DFT results

At the r2SCAN level, BeAl2SiN4 [Pmn21] shows a volumetric mass density of 3.25 g/cm^3, an energy above the convex hull of competing phases of 25 meV per atom and an atomization energy per atom of 5.84 eV/atom. At the band alignment in G0W0 (on r²SCAN's bands) level, the Cs$_{2}$AgBiF$_{6}$ (100) surface [No. 225] (atoms: as cut, against: InP) shows a G0W0 ionization potential of 5.16 eV, an E$_{vac}$ − E$_{CBM}$ (G_0W_0) of -0.36 eV, a G0W0 conduction band offset relative to InP of 4.90 eV, a hole barrier height Φ$_{h}$ from InP (G0W0) of -0.82 eV and a lower of the electron and hole barriers from InP (G0W0) of -0.82 eV. According to r2SCAN, the (110) surface of AlGe [P21/c] has a surface energy of 0.63 J/m^2. According to r2SCAN, Y$_{2}$Te$_{5}$ [No. 129] has a volumetric mass density of 6.25 g/cm^3, an energy above the convex hull of competing phases of 26 meV per atom, an atomization energy per atom of 3.99 eV/atom and a N(E$_{F}$) of 0.16 per eV per atom. At the r2SCAN level, the ZrTi$_{2}$S (112) surface [No. 63] shows a work function of 3.73 eV. According to HSE06, Ag$_{2}$MgSiSe$_{2}$S$_{2}$ [No. 5] has a theoretical smallest direct gap of 2.27 eV and a theoretical band gap with SOC of 2.18 eV. According to r²SCAN (on a learned potential's structures, which DFT didn't relax again where its forces were small, with any size correction from that potential's own relaxations), InOsO$_{4}$ [No. 14] has a 3D O vacancy migration barrier of 1.96 eV. According to r2SCAN, Ru$_{3}$Ir$_{7}$ [No. 12] has a compression modulus of 368 GPa. At the r2SCAN level, Li$_{3}$NiGa [No. 160] shows a volumetric mass density of 3.64 g/cm^3, an energy above the convex hull of competing phases of 27 meV per atom, an atomization energy per atom of 2.63 eV/atom and a N(E$_{F}$) of 0.42 per eV per atom. According to r²SCAN+U, the LaMoO$_{4}$ (010) surface [No. 15] has an E$_{vac}$ − E$_{VBM}$ of 4.74 eV. At the r2SCAN level, the Ca$_{16}$FeSi$_{7}$O$_{32}$ (100) surface [No. 1] shows a surface energy of 1.02 J/m^2. At the r2SCAN level, Li$_{2}$ZrTeO$_{6}$ [No. 146] shows a compression modulus of 134 GPa. According to HSE06, Li2TlBr5 [Cm] has a theoretical energy gap of 2.54 eV. At the r2SCAN level, chalcopyrite lithium aluminum ditelluride shows an atomic volume of 30.2 Å^3/atom. At the r2SCAN level, skutterudite CeOs$_{4}$Sb$_{12}$ (no spin) shows a ΔE$_{f}$ of -0.23 eV/atom. According to r²SCAN+U ΔSCF, scaled to measurement, yavapaiite-type BaSn(PO$_{4}$)$_{2}$ has an estimated position of the lowest-energy 4f–5d absorption of trivalent cerium of 4.16 eV. According to r²SCAN+rVV10, TlPO4 [Cmcm] has a volumetric mass density of 6.44 g/cm^3, an energy above the convex hull of competing phases of -34 meV per atom and an atomization energy per atom of 4.69 eV/atom. At the PBEsol level, Ca3Pd4Ge4 [Immm] shows a volumetric mass density of 6.82 g/cm^3, an energy above the convex hull of competing phases of 44 meV per atom and a N(E$_{F}$) of 0.45 per eV per atom. At the HSE06 level, Mg$_{2}$MoO$_{5}$ [No. 12] shows a theoretical energy gap of 4.33 eV. At the GW (G0W0 from HSE06) level, YInTe$_{2}$ [No. 166] (start: HSE06) shows a theoretical energy gap of 0.64 eV. At the RPBE level, the orthorhombic distrontium silicide (001) surface shows a ΔE_C (RPBE) of 2.72 eV. According to r²SCAN+rVV10, G-phase Hf$_{6}$Co$_{16}$Ge$_{7}$ has a net spin moment of 0.00 Bohr magnetons per atom. At the r2SCAN level, MgNbPt$_{2}$ [No. 139] shows an atomic volume of 16.1 Å^3/atom. According to r2SCAN, the TlZrTe$_{2}$ (0001) surface [No. 164] has a surface energy of 0.20 J/m^2. At the HSE06 with spin-orbit coupling where it matters, over all directions level, DyNbO4 [I41/a] (remark: without spin-orbit coupling) shows an electron effective mass m* of 2.94 m₀. According to r²SCAN+rVV10, Pt$_{3}$Sb$_{2}$ [No. 72] has a compression modulus of 158 GPa. At the r²SCAN+rVV10 level, the KSb$_{2}$Se$_{4}$ (110) surface [No. 2] shows a surface energy of 0.31 J/m^2. At the r2SCAN level, MnNbSe$_{5}$ [No. 11] shows a volumetric mass density of 5.58 g/cm^3, an energy above the convex hull of competing phases of 2 meV per atom, an atomization energy per atom of 3.92 eV/atom and a N(E$_{F}$) of 0.26 per eV per atom. According to r2SCAN, B20 PtAl [No. 198] has a modulus of rigidity (G) of 84 GPa and a modulus of elasticity in tension of 220 GPa. As measured, AgCd2GaS4 (Pmn21) has a band gap of 2.15 eV (300 K). At the DD-r²SCANH with spin-orbit coupling level, wurtz-stannite AgCd$_{2}$GaS$_{4}$ shows a theoretical energy gap of 2.71 eV. At the r2SCAN level, CsIOF4 [Pnma] shows a net spin moment of 0.00 Bohr magnetons per atom. When LaRhGe3 (I4mm) is measured, the band gap is 0 eV (a metal, no gap). At the r2SCAN level, LaRhGe$_{3}$ [No. 107] shows a theoretical energy gap of 0.00 eV.